Calculated properties

DFT-r2SCAN run on MoZr₂HfC₂N₂ in #8, superlattice with 1/1 periodicity finished: density of states within about 0.4 eV of the Fermi level = 0.409 states/eV per atom
DFT-HSE06 run on RuFeBi₂O₆ in #146, superlattice with 1/1 periodicity (remark: doubtful) finished: net magnetic moment = 0.4 μB/atom
MACE-MPA-0+D3(BJ) (machine-learned potential) run on hexagonal GaInO₃ finished: volume = 12 Å³/atom; vs experiment: volume = 11.42 Å³/atom (diffraction)
MACE-MPA-0 (machine-learned potential) run on rock-salt chromium nitride (remark: not the ground state) finished: volume = 9 Å³/atom; vs experiment: volume = 8.92 Å³/atom (diffraction)
EAM (force field) run on Mo2PtAg in Pmm2 finished: volume = 17 Å³/atom
DFT-PBE run on Hf₂CN in #129, superlattice with 4/4 periodicity finished: volume = 12 Å³/atom
PET-OMAD-S (machine-learned potential) run on chalcopyrite copper gallium diselenide finished: volume = 21 Å³/atom; vs experiment: volume = 21.76 Å³/atom (293 K, diffraction)
DFT-PBE run on Ni₃Ir in #166 finished: density of states within about 0.4 eV of the Fermi level = 1.556 states/eV per atom, spin polarisation near the Fermi level = -40.65 %, largest spin moment on one atom = 0.718 μB
PBE+D4 run on GaInSeTe, 2D form finished: computed band gap = 1.7 eV
DFT-PBE run on ZrHf₂CB₂ in #156 finished: density of states within about 0.4 eV of the Fermi level = 0.406 states/eV per atom
DFT-PBE run on Ni (nickel) finished: lattice constant a = 3.519 Å, density = 8.947 g/cm³, mean distance to the nearest neighbour = 2.488 Å, mean distance from Ni to its 12 nearest neighbours = 2.488 Å; vs experiment: a = 3.52 Å (fcc, 298 K), density = 8.9 g/cm³ (fibre)
PET-OMat-S+D3(BJ) (machine-learned potential) run on Ga₂AsP in #115, superlattice with 2/2 periodicity finished: shear modulus (Hill average) = 43.60 GPa, Young's modulus (Hill average) = 109.2 GPa, Poisson's ratio (Hill average) = 0.252, Vickers hardness (empirical estimate) = 6.583 GPa, longitudinal speed of sound in a polycrystal = 5.270 km/s, transverse speed of sound in a polycrystal = 3.035 km/s
DFT-PBE run on AlGaS₃ in #9 finished: density = 2.822 g/cm³, mean distance to the nearest neighbour = 2.254 Å, lattice constant a = 11.41 Å, lattice constant b = 6.528 Å, lattice constant c = 7.124 Å, β of the conventional cell = 121.2 °
MS2 run on AlSb in F-43m finished: computed band gap = 1.5 eV; vs experiment: band gap = 1.65 eV (indirect)
DFT-r2SCAN run on Zn2SeS in Cm finished: formation energy = -0.9 eV/atom
PBEsol+D3 run on cubic lanthanum gallate (remark: doubtful) finished: hole mass (harmonic mean over directions) = 0.887 m_e
HSE06@PBE run on GaInTe₂, 2D form, 180°-twisted bilayer, Te-on-In stacking (remark: doubtful) finished: ionization energy = 5.3 eV
rev-vdW-DF2 run on Sn₂ZrHfS₄Se₄ in #156, superlattice with 2/2 periodicity finished: mean electron effective mass = 0.59 m_e
DFT-PBE run on Al₂Cu₂AgNi in #99, superlattice with 1/1 periodicity finished: density = 7.121 g/cm³, mean distance to the nearest neighbour = 2.552 Å, lattice constant a = 3.037 Å, lattice constant c = 8.791 Å, mean distance from Ag to its 14 nearest neighbours = 2.884 Å, mean distance from Ni to its 14 nearest neighbours = 2.686 Å
SevenNet-l3i5 (machine-learned potential) run on Au₂NaKRb₄O₂ in #123, superlattice with 1/1 periodicity finished: shear modulus (Hill average) = 9.93 GPa, Young's modulus (Hill average) = 24.72 GPa, elastic constant C11 = 33.30 GPa, elastic constant C12 = 7.08 GPa, elastic constant C13 = 7.74 GPa, elastic constant C33 = 33.70 GPa
DFT-PBE run on Al₂NP in #156 finished: formation energy = -0.7 eV/atom
LAK run on Pb in Fm-3m (remark: doubtful) finished: density of states within about 0.4 eV of the Fermi level = 0.542 states/eV per atom
DFT-PBE run on Cu₃PtNiIr in #156, superlattice with 1/1 periodicity finished: volume = 13 Å³/atom
PBE0@PBE run on In2GaAlAs4 in Pmm2 finished: computed band gap = 1.8 eV